With HSE06, we obtain for tetragonal TaPd₂Al (P4/mmm) a ΔHf of -0.70 eV/atom.
Calculations on PbMg2ZnSeTe3 (Amm2) with vdW-DF3-opt1 (remark: doubtful: it includes the strain energy of another functional's geometry) yield a ΔHf of -0.60 eV/atom.
Calculations on tetragonal RhPt₂Zn (P4/mmm) with PBEsol+DMFT yield a theoretical band gap Eg of 0.00 eV.
Calculations on NbNiCuAl (F-43m) with r2SCAN (remark: without LO-TO splitting) yield a maximum zone-center phonon frequency (no LO-TO splitting) of 292 cm-1.
Calculations on orthorhombic Ga₃AlPAs₃ (Amm2) ((001) plane strained biaxially by +1.5%, remaining dimensions unchanged) with GFN1-xTB (tight binding) yield a lowest zone-centre optic mode frequency (negative when imaginary) of 50.81 cm-1.
With DD-PBE0, we obtain for Fr2MgTe2 (Ibam) a theoretical min. direct gap of 3.465 eV.
With r2SCAN+D3(BJ)-ATM, we obtain for trigonal discandium carbide (Sc₂C) (P3̄m1) (-1% equibiaxial strain in (0001)) a mean atomic volume of 17.5 Å³/atom.
With r2SCAN, we obtain for beta-TaNO (-0.8% equibiaxial strain in (010)) (remark: without LO-TO splitting) a maximum zone-center phonon frequency (no LO-TO splitting) of 849 cm-1. When unstrained TaNO (P21/c) is measured, the highest zone-centre phonon is 835 cm⁻¹ (powder, Raman at ambient conditions).
Calculations on tetragonal AgAl₃As₂Te₂ (P4̄m2) with B3PW91 yield a theoretical band gap Eg of 1.99 eV.
Calculations on orthorhombic BaCaCdAg (Amm2) with WC (remark: doubtful: it includes the strain energy of another functional's geometry) yield a ΔHf of -0.25 eV/atom.
With PBE0, we obtain for trigonal Li₂SrCaBi₂ (P3̄m1) a theoretical band gap Eg of 1.43 eV.
Calculations on Ba4Hf3ZrO12 (P4/mmm) with r2SCAN yield a static εr of 42.7.
With mTASK, we obtain for Al2CO (P-4m2) a theoretical min. direct gap of 2.603 eV.
With r2SCAN, we obtain for Pd4S (P-421c) (+2% uniaxial strain along [110]) an average strain perpendicular to the loading direction of -0.738 %.
With vdW-DF3-opt2, we obtain for orthorhombic HgZn₄Se₄Te (Imm2) a mean atomic volume of 25.3 Å³/atom.
Calculations on TaRhSn (F-43m) with PBEsol yield a mean atomic volume of 19.1 Å³/atom.
Calculations on CdZn2Se3 (P3m1) with SCAN+rVV10 yield a mean atomic volume of 24.2 Å³/atom.
Calculations on rhombohedral Cd₃ZnSeTe₃ (R3m) (-0.75% equibiaxial strain in (101̄0)) with PBEsol yield an E(ε) − E(0) of 0.776 meV/atom and an average in-plane stress (tensile positive) of -0.536 GPa.
Calculations on Cd2GeSiAs4 (I-4) with r2SCAN yield an orientationally averaged effective hole mass (harmonic average) of 0.106 m_0.
With MS-PBEl, we obtain for cubic MgAu₂Al (Fm3̄m) a near-Fermi-level density of states (DOS, window half-width ≈ 0.2 eV) of 0.258 states/eV per atom and a mean Fermi speed of 13.39 10⁵ m/s.
With PBEsol, we obtain for rhombohedral C₉Si (R3m) (remark: without LO-TO splitting) a maximum zone-center phonon frequency (no LO-TO splitting) of 1281 cm-1.
With PET-MAD-S 1.6 (machine-learned potential), we obtain for tetragonal ZrHf₃N₄ (I4/mmm) a ΔHf of -1.93 eV/atom.
With WC, we obtain for hexagonal AuZn₅ (P6̄2m) (10 GPa) a mean atomic volume of 13.0 Å³/atom.
With LDA, we obtain for monoclinic GaAl₆Sb₃As₄ (C2/m) (remark: doubtful: it includes the strain energy of another functional's geometry) a ΔHf of -0.11 eV/atom.
Calculations on tetragonal LuLi₅F₈ (I4̄m2) with PBEsol yield a ΔHf of -3.23 eV/atom.
With HSE06, we obtain for SrAu2Sn2 (I4/mmm) (remark: doubtful: it includes the strain energy of another functional's geometry) a ΔHf of -0.51 eV/atom.
With PBEsol, we obtain for BaSrFe2S6 (Fm-3m) a mean atomic volume of 19.5 Å³/atom.
Calculations on monoclinic Sn₃Se₂Te (C2/c) with PBEsol yield a ΔHf of -0.38 eV/atom.
With PBEsol+D3(BJ), we obtain for tetragonal dilithium peroxide (LiO) (P4₂/mnm) (-1% equibiaxial strain in (001)) (remark: doubtful: it relaxed to a cell whose proportions differ from the given one's by over 8%) an E(ε) − E(0) of 0.225 meV/atom and an average in-plane stress (tensile positive) of -0.499 GPa.
With v2-sregTM, we obtain for trigonal Mn₂NiPt₉ (P3̄m1) (+1.6% equibiaxial strain in (0001)) a magnetization M of 0.82 Bohr magnetons per atom.
Calculations on orthorhombic ScInN₂ (Pmmn) (2 GPa) with r2SCAN (remark: without LO-TO splitting) yield a maximum zone-center phonon frequency (no LO-TO splitting) of 590 cm-1.
With r2SCAN+rVV10+SOC, we obtain for orthorhombic Ca₃SeTe₂ (Immm) a ΔHf of -2.03 eV/atom.